First-principles data

Q: What does PBE give for Ga2NP (space group #156) (P3m1-ordered, unlike-pair fraction 38%)?
A: The density is 4.750 g/cm³, the mean distance to the nearest neighbour is 2.097 Å, the lattice constant a is 3.556 Å and the lattice constant c is 23.55 Å.

Q: What does PET-OMat-S (machine-learned potential) give for yttrium titanium oxide (YTiO3) (space group #221)?
A: The lowest optical phonon at the zone centre (negative if imaginary) is -136.0 cm⁻¹.

Q: What does PW91 give for SnSi3S8 (space group #5) (shear strain of +3.6% between the [010] and [001] directions)?
A: The mean electron effective mass is 0.62 m_e.

Task: estimate the optB88-vdW result for magnesium indium hafnium oxide (MgIn2HfO6) (space group #164) ([11-20] axis strained uniaxially by +0.75%) (remark: doubtful).
Answer: hole mass (harmonic mean over directions) 1.630 m_e

Q: What does r2SCAN give for rhenium boride (Re3B) (space group #63) ((001) in-plane biaxial strain of -2.25%, no out-of-plane cell relaxation)?
A: The density of states within about 0.2 eV of the Fermi level is 0.525 states/eV per atom and the mean in-plane stress, positive in tension is -22.83 GPa.

Q: What does r2SCAN give for L12 PtNi3 (constrained to the PtCu3 lattice) (remark: doubtful)?
A: The density of states within about 0.2 eV of the Fermi level is 1.289 states/eV per atom and the mean Fermi velocity is 2.617 10⁵ m/s.

Task: estimate the PBE result for Ti4Al2CN (space group #164) (-1% biaxial strain parallel to (0001)).
Answer: calculated band gap 0.00 eV

Q: What does WC give for Ti2InC MAX phase?
A: The density of states within about 0.2 eV of the Fermi level is 0.305 states/eV per atom.

Q: What does SevenNet-l3i5 (machine-learned potential) give for indium gallium nitride (InGa3N4) (space group #115) ((001) in-plane biaxial strain of +2.4%, no out-of-plane cell relaxation)?
A: The lowest optical phonon at the zone centre (negative if imaginary) is 109.4 cm⁻¹.

Experiment gives NbN (Fm-3m) a volume of 10.50 Å³/atom (diffraction).
Task: estimate the PW91 result for zinc blende NbN.
Answer: volume 13.8 Å³/atom

Q: What does PET-MAD-S 1.6 (machine-learned potential) give for InN (space group F-43m)?
A: The shear modulus (Hill average) is 52.99 GPa, the Young's modulus (Hill average) is 141.0 GPa, the elastic constant C11 is 174.2 GPa, the elastic constant C12 is 120.6 GPa, the elastic constant C44 is 83.41 GPa and the Poisson's ratio (Hill average) is 0.330.

Task: estimate the PBE+D3(BJ) result for vanadium platinum selenide (VPtSe4) (space group #10).
Answer: formation energy -0.43 eV/atom

Task: estimate the PBE+U result for MnZnGeO4 (space group #62).
Answer: formation energy -2.01 eV/atom

Task: estimate the MACE-MPA-0 (machine-learned potential) result for AgAl7 (space group Pmmm).
Answer: volume 16.6 Å³/atom

Task: estimate the MACE-MPA-0 (machine-learned potential) result for intermetallic Pt3Ag (space group #65).
Answer: formation energy 0.00 eV/atom

Q: What does AM05 give for Ag3Cd (space group P63/mmc) (+1.5% uniaxial strain along [0001])?
A: The density of states within about 0.2 eV of the Fermi level is 0.232 states/eV per atom.

Q: What does PBEsol give for TaHf2NbGe4 (space group Pmmm) (-1.2% biaxial strain in the (001) plane)?
A: The lattice constant a is 3.703 Å, the lattice constant b is 4.767 Å, the lattice constant c is 7.752 Å, the density is 11.18 g/cm³, the mean distance to the nearest neighbour is 2.664 Å and the shortest distance from Ge to its first shell of neighbours is 2.646 Å.

Q: What does HSE06 give for gallium indium nitride (GaIn5N6) (space group #187)?
A: The calculated smallest direct gap is 1.136 eV.

When Ba2FeMoO6 (Fm-3m) is measured, the saturation moment per atom is 0.3 μB (double perovskite, polycrystal, high-field value, low temperature, SQUID magnetometry).
Q: What does LDA give for double perovskite Ba2FeMoO6 (space group #225)?
A: The net magnetic moment is 0.40 μB/atom.

Task: estimate the PBEsol result for a two-dimensional structure of magnesium cadmium chloride (MgCdCl4) (in-plane uniaxial ε = +4%, ⊥ shortest lattice translation).
Answer: transverse strain in the plane -1.055 %

Task: estimate the PBE+D3(BJ) result for Bi3SbS6 (space group #160).
Answer: mean electron effective mass 0.21 m_e

Task: estimate the PBE result for Al2AsSb (space group P3m1).
Answer: formation energy -0.29 eV/atom

Task: estimate the PBEsol result for SnSiO4 (space group #216) (remark: without LO-TO splitting).
Answer: highest zone-center phonon frequency 1080 cm-1

Q: What does PBE give for cobalt iridium silicide (Co2IrSi6) (space group #164)?
A: The density of states within about 0.2 eV of the Fermi level is 0.323 states/eV per atom.